Computed values

Ni2Co2ZrMg (space group P-4m2), 2 + 2 superlattice
functional: PET-OMat-S (machine-learned potential)
E_form: -0.32 eV atom⁻¹

ZnBaO2 (space group R-3m)
functional: rSCAN
E_form: -2.07 eV atom⁻¹

YIrAs (space group I41md)
functional: SCAN
remark: doubtful: it includes the strain energy of another functional's geometry
E_form: -1.16 eV atom⁻¹

SnNi2La2SiN2 (space group P4mm), 1 + 1 superlattice
functional: r²SCAN+rVV10
E_form: -1.03 eV atom⁻¹

Hg4Zn2TeSSe4 (space group Cm), 1 + 1 superlattice
functional: PBEsol+D3
remark: doubtful: it includes the strain energy of another functional's geometry
E_form: -0.25 eV atom⁻¹

PbSnPt6 (space group R-3m), 2 + 2 superlattice
functional: PET-OMat-S (machine-learned potential)
E_form: -0.23 eV atom⁻¹

AgAu4La (space group F-43m)
functional: DFT (r2SCAN)
E_form: -0.50 eV atom⁻¹

Al5W (space group P6_322)
functional: rSCAN
E_form: -0.19 eV atom⁻¹

Sr2OTe (space group P4/nmm)
functional: MACE-MPA-0+D3(BJ) (machine-learned potential)
E_form: -2.36 eV atom⁻¹

1T-TaSe2 (space group P-3m1)
functional: BEEF-vdW
E_form: -0.74 eV atom⁻¹

CaAsH (space group R3m)
functional: RPA@r²SCAN
E_form: -0.74 eV atom⁻¹

La2SrBaN2O2 (space group R3m), 2 + 2 superlattice
functional: MACE-MPA-0+D3(BJ) (machine-learned potential)
E_form: -2.15 eV atom⁻¹

Al8Fe2CoMn (space group P4/mmm), 1 + 1 superlattice
functional: DFT (PBEsol)
E_form: -0.36 eV atom⁻¹

PbGe3C (space group Imm2)
functional: DFT (PBEsol)
E_form: 0.41 eV atom⁻¹

In3Ir2 (space group P-3m1)
functional: DFT (r2SCAN)
E_form: -0.23 eV atom⁻¹

GaAuTa4 (space group I422)
functional: DFT (r2SCAN)
E_form: -0.11 eV atom⁻¹

C15 Co2Ti
functional: vdW-DF-cx
remark: doubtful: it includes the strain energy of another functional's geometry
E_form: -0.37 eV atom⁻¹

Sr2AgHgBi2 (space group P3m1), 1 + 1 superlattice
functional: hybrid DFT (HSE06)
E_form: -0.63 eV atom⁻¹

IrGe (space group Pnma)
functional: DFT (r2SCAN)
E_form: -0.35 eV atom⁻¹
measured: formation enthalpy -66.21 kJ/mol (direct synthesis calorimetry)

InCuYTbC (space group Pmm2), 2 + 2 superlattice
functional: DFT (PBEsol)
E_form: -0.27 eV atom⁻¹

GaCo2Fe (space group Fm-3m)
functional: DFT (r2SCAN)
E_form: -0.28 eV atom⁻¹
measured: formation enthalpy -103.2 kJ/mol (powder, 298 K, high-temperature direct synthesis calorimetry)

CuLaSi (space group P6_3/mmc)
functional: DFT (PBEsol)
E_form: -0.62 eV atom⁻¹

CaBaO4 (space group Cmmm), 1 + 1 superlattice
functional: MACE-MPA-0 (machine-learned potential)
E_form: -1.92 eV atom⁻¹

PbPdS (space group Pca2_1)
functional: MS2
remark: doubtful: it includes the strain energy of another functional's geometry
E_form: -0.35 eV atom⁻¹